CdAg (space group Pm-3m) by DFT-PBEsol → stiffness matrix element C44 58.14 GPa, VRH Poisson's ratio 0.405
magnesium beryllium phosphide (MgBe2P2) (space group P-3m1, #164) by DFT-PBEsol → static dielectric constant 16.9
GeSnSe4 (space group Imma, #74) by DFT-PBE (remark: doubtful) → mean density of states in a window of roughly ±0.4 eV centred on EF 0.270 states/eV per atom
cubic LaNiO3, at 3 GPa by DFT-PBE → volume per atom 11.1 A^3/atom; vs experiment: LaNiO3 (R-3c) at ambient pressure: volume = 11.30 Å³/atom (diffraction)
Zr2NbCN2 (space group Cm, #8), Cm order with 67% unlike pairs by DFT-PBE (remark: doubtful: it includes the strain energy of another functional's geometry) → enthalpy of formation -0.91 eV atom⁻¹
alpha-PbO2-type stannic oxide by DFT-PBE → enthalpy of formation -1.62 eV atom⁻¹; vs experiment: SnO2 (tetragonal, P42/mnm): formation enthalpy = -580.7 kJ/mol (298 K)
Cd2AsH (space group R3m), at 2 GPa by DFT (LDA) → volume per atom 19.0 A^3/atom
B2 AuZn (space group Pm-3m), +2% biaxial strain in the (001) plane by DFT-PBEsol → lowest ω_opt(Γ) (< 0 if imaginary) 135.6 cm⁻¹
In2B2N3P (space group Amm2, #38) by DFT-PBEsol → mean density of states in a window of roughly ±0.2 eV centred on EF 0.398 states/eV per atom
cubic antiperovskite Ca3PbO by PBE+D3(BJ) → enthalpy of formation -1.65 eV atom⁻¹
intermetallic MnCoAgSn (space group F-43m, #216), -1.6% uniaxial strain along [111] by DFT (LDA) → total magnetic moment per atom 0.96 μ_B/atom
scandium aluminum nitride (Sc5AlN6) (space group C2/m, #12), -1.5% biaxial strain in the (001) plane by DFT-PBEsol → volume per atom 10.5 A^3/atom